Computed values

Crystal  Symmetry  System  Method  Result  experiment
ZnGaGeAs3  C2221  -  a fit to the RPA's screening (on r²SCAN's bands)  inverse range of the screening 1.20 Å⁻¹  -
Co4AlSi3  Im-3m  -  r2SCAN meta-GGA  net moment 0.4 μB/atom  -
zinc nitride  Ia-3  -  HSE06 hybrid DFT  calculated band gap 0.9 eV  Zn3N2 (Ia-3): optical gap = 1.52 eV (film, direct transition assumed, optical absorption)
Zr2Ni6Rh  C2/m  (021) surface  r2SCAN meta-GGA  work function 4.1 eV  -
Tb4TaAl12  Im-3m  -  r2SCAN meta-GGA  energy of formation -0.4 eV/atom  -
Fe9Zn  P4/mmm  -  r2SCAN meta-GGA  shear modulus 52 GPa; Young's modulus 142 GPa  -
Hg5Cd5Te2S8  Pmc21  -  r²SCAN+rVV10  density 6.41 g/cm³; energy above competing phases 31 meV/atom; cohesive energy 2.47 eV/atom  -
Ga2Al5IrO12  P-1  -  HSE06 hybrid DFT  calculated band gap with spin-orbit coupling 3.20 eV; density 5.50 g/cm³; energy above competing phases 48 meV/atom  -
(3-1-21) ScZr2Ni2 surface  R-3  no spin  r2SCAN meta-GGA  surface energy 1.6 J/m2  -
MgSc4Al6O16  P2/c  -  r2SCAN meta-GGA  density 3.43 g/cm³; energy above competing phases 47 meV/atom; cohesive energy 6.59 eV/atom  -
Ti6Ge5  Ibam  -  r2SCAN meta-GGA  energy of the cheapest swap of two unlike atoms 3.64 eV  -
FeSiP6  C2/m  -  r2SCAN meta-GGA  energy of formation -0.2 eV/atom  -
Cr3Nb9S16  P-3m1  (0001) surface  r2SCAN meta-GGA  adsorption energy of whole CH4 in r2SCAN -0.43 eV  -
KZr8Ga2Si4As2  Cmmm  -  r2SCAN meta-GGA  net moment 0.0 μB/atom  -
thallium(I) chloride  Cmcm  -  r²SCAN+rVV10  volume 29 Å³/atom  TlCl (Pm-3m): volume = 29.68 Å³/atom (diffraction)
Mg3MoO6  R3  -  r2SCAN meta-GGA  bulk modulus 150 GPa  -
CsLi2Bi  P63/mmc  -  r²SCAN+rVV10  calculated band gap 0.6 eV  -
Zr4V4Ge3Si  P4mm  -  r2SCAN meta-GGA  net moment 0.0 μB/atom  -
NaNbO2  P63/mmc  interstitial H  r²SCAN, against HSE06's band edges  defect's donor level, below the conduction-band bottom 0.92 eV; defect's acceptor level, above the valence-band top 1.62 eV; defect's deepest level, from the nearer band edge 0.92 eV  -
Ba2SnS4  P21/c  -  r2SCAN meta-GGA  bulk modulus 35 GPa  -
Sc9Ti2Ta2C11  P-1  -  r2SCAN meta-GGA  energy of formation -0.7 eV/atom  -
Mn3MoO6  R3  -  HSE06 hybrid DFT  energy of formation -1.9 eV/atom  -
LiCr4Mo(CO)20(C2HNF2)3(CN)F2  P1  -  r²SCAN+rVV10  bulk modulus 12 GPa  -
(101) CaPtAl surface  Pnma  -  r2SCAN meta-GGA  surface energy 0.8 J/m2  -